Calculated properties

| Compound | Space group | Case | Theory | Remark | Result | experimental value |
|---|---|---|---|---|---|---|
| La3VAlS7 | P63 | - | r2SCAN+rVV10 | not the ground state | computed widest gap near the Fermi level 0.755 eV; computed gap between filled and empty levels 0.755 eV | - |
| CdIn$_2$O$_4$ | I4$_1$/amd | Si dopant on an O site, 1 out of 16 | DD-RSH-CAM | doubtful: the run may have ended in a false, metastable or unconverged electronic or spin state | computed widest gap near the Fermi level 1.331 eV; computed gap between filled and empty levels 0.000 eV; net spin moment of the cell 0.500 μB; largest spin moment on one atom 0.155 μB | - |
| ZrGeSeTe$_3$ | Cmc2$_1$ | Cl dopant on a Se site, 1 out of 6 | r2SCAN+D3(BJ) | - | computed widest gap near the Fermi level 0.616 eV; computed gap between filled and empty levels 0.000 eV | - |
| GaAl$_4$B$_3$N$_8$ | Cm | neutral interstitial N, 48 atoms per supercell | HISS | - | computed widest gap near the Fermi level 2.998 eV; computed gap between filled and empty levels 2.981 eV; net spin moment of the cell 1 μB; largest spin moment on one atom 0.262 μB | - |
| Ba$_2$TiSnO$_6$ | Amm2 | - | HLE16 | - | computed widest gap near the Fermi level 2.151 eV; computed gap between filled and empty levels 2.151 eV | - |
| AgAlO$_2$ | P6$_3$/mmc | Au dopant on an Ag site, 1 out of 8 | evGW0@PBEsol | - | computed widest gap near the Fermi level 2.362 eV; computed gap between filled and empty levels 2.362 eV | undoped AgAlO2 (β, cristobalite type): band gap 2.95 eV |
| wolframite-type MgMoO$_4$ | - | Zr dopant on a Mo site, 25% Zr-doped | DFT-PBEsol | doubtful | computed widest gap near the Fermi level 2.441 eV | MgMoO4 (C2/m): optical gap 4.97 eV (the energy at which the edge's Urbach tails converge, from 100 to 500 K, by optical absorption, on a single crystal) |
| InGa$_4$AlSb$_6$ | Pm | - | DFT-HSE06 | - | computed widest gap near the Fermi level 0.733 eV; computed gap between filled and empty levels 0.733 eV | - |